Calculated properties

| crystal | symmetry | theory | result | measured |
|---|---|---|---|---|
| KBi(CO3)2 | C2/c | r2SCAN, of the electrons alone, at long wavelengths | real part of the refractive index 1.759; refractive index anisotropy (Δn) 0.263 | - |
| HfZrO4 | Pc | r2SCAN, of the electrons alone, at long wavelengths | real part of the refractive index 2.207; refractive index anisotropy (Δn) 0.059 | - |
| β-PbO | Pbcm | r2SCAN, of the electrons alone, at long wavelengths | real part of the refractive index 2.386; refractive index anisotropy (Δn) 0.209 | refractive index = 2.61 (mineral optics), size of the birefringence = 0.2 (massicot) |
| AgScS2 | R-3m | r2SCAN, of the electrons alone, at long wavelengths | real part of the refractive index 2.816; refractive index anisotropy (Δn) 0.128 | - |
| LiCuMgS2 | P3m1 | r2SCAN, of the electrons alone | real part of the refractive index 2.345; refractive index anisotropy (Δn) 0.171 | - |
| Na3BO3 | Imm2 | PBEsol, of the electrons alone, at long wavelengths | real part of the refractive index 1.573; refractive index anisotropy (Δn) 0.099 | - |
| Rb2Mg2W3O12 | P213 | r2SCAN, of the electrons alone, at long wavelengths | real part of the refractive index 1.652; refractive index anisotropy (Δn) 0.000 | - |
| Bi2O2(TeO3) | Cm | r2SCAN, of the electrons alone, at long wavelengths | real part of the refractive index 2.275; refractive index anisotropy (Δn) 0.032 | Bi2O2(TeO3) (smirnite, Aem2): refractive index = 2.36 (at 589 nm, middle principal value) |
| Tl2TiS3 | P2_1/m | r2SCAN, of the electrons alone, at long wavelengths | real part of the refractive index 3.310; refractive index anisotropy (Δn) 0.320 | - |
| CuNbO3 | R3c | r2SCAN, of the electrons alone, at long wavelengths | real part of the refractive index 3.159; refractive index anisotropy (Δn) 0.278 | - |
| CsAlF4 | P-62m | r2SCAN, of the electrons alone, at long wavelengths | real part of the refractive index 1.443; refractive index anisotropy (Δn) 0.023 | - |
| ZrVO3(PO4) | P-1 | r2SCAN, of the electrons alone, at long wavelengths | real part of the refractive index 1.759; refractive index anisotropy (Δn) 0.032 | - |
| Rb3NaF4 | R-3m | r2SCAN, of the electrons alone, at long wavelengths | real part of the refractive index 1.425; refractive index anisotropy (Δn) 0.000 | - |
| La2CBr2 | R-3m | r2SCAN, of the electrons alone, at long wavelengths | real part of the refractive index 2.671; refractive index anisotropy (Δn) 0.765 | - |
| Ca3Sc2Ge3O12 garnet | - | r2SCAN, of the electrons alone, at long wavelengths | real part of the refractive index 1.881; refractive index anisotropy (Δn) 0.000 | - |
| Sr10Al2ClF25 | Fd-3m | r2SCAN, of the electrons alone, at long wavelengths | real part of the refractive index 1.502; refractive index anisotropy (Δn) 0.000 | - |
| AgBr | P6_3/mmc | r2SCAN, of the electrons alone | real part of the refractive index 2.272; refractive index anisotropy (Δn) 0.013 | AgBr (Fm-3m): refractive index = 2.2 (mid-IR optics) |
| CuAlP4 | P41 | r2SCAN, of the electrons alone, at long wavelengths | real part of the refractive index 3.231; refractive index anisotropy (Δn) 0.114 | - |
| Na3Li5Si2O8 | Cc | r2SCAN, of the electrons alone, at long wavelengths | real part of the refractive index 1.570; refractive index anisotropy (Δn) 0.006 | - |
| RbBiHf2O6 | R3 | r2SCAN, of the electrons alone, at long wavelengths | real part of the refractive index 2.120; refractive index anisotropy (Δn) 0.105 | - |
| Li2TaSbO6 | P-1 | r2SCAN, of the electrons alone, at long wavelengths | real part of the refractive index 1.879; refractive index anisotropy (Δn) 0.311 | - |
| Y2Be3Si9O24 | P6/m | r2SCAN, of the electrons alone, at long wavelengths | real part of the refractive index 1.565; refractive index anisotropy (Δn) 0.027 | - |
| Zn2SeS3 | P2_1 | r2SCAN, of the electrons alone, at long wavelengths | real part of the refractive index 2.854; refractive index anisotropy (Δn) 0.029 | - |
| Na5Li3Nb8O24 | R3 | r2SCAN, of the electrons alone, at long wavelengths | real part of the refractive index 2.182 | - |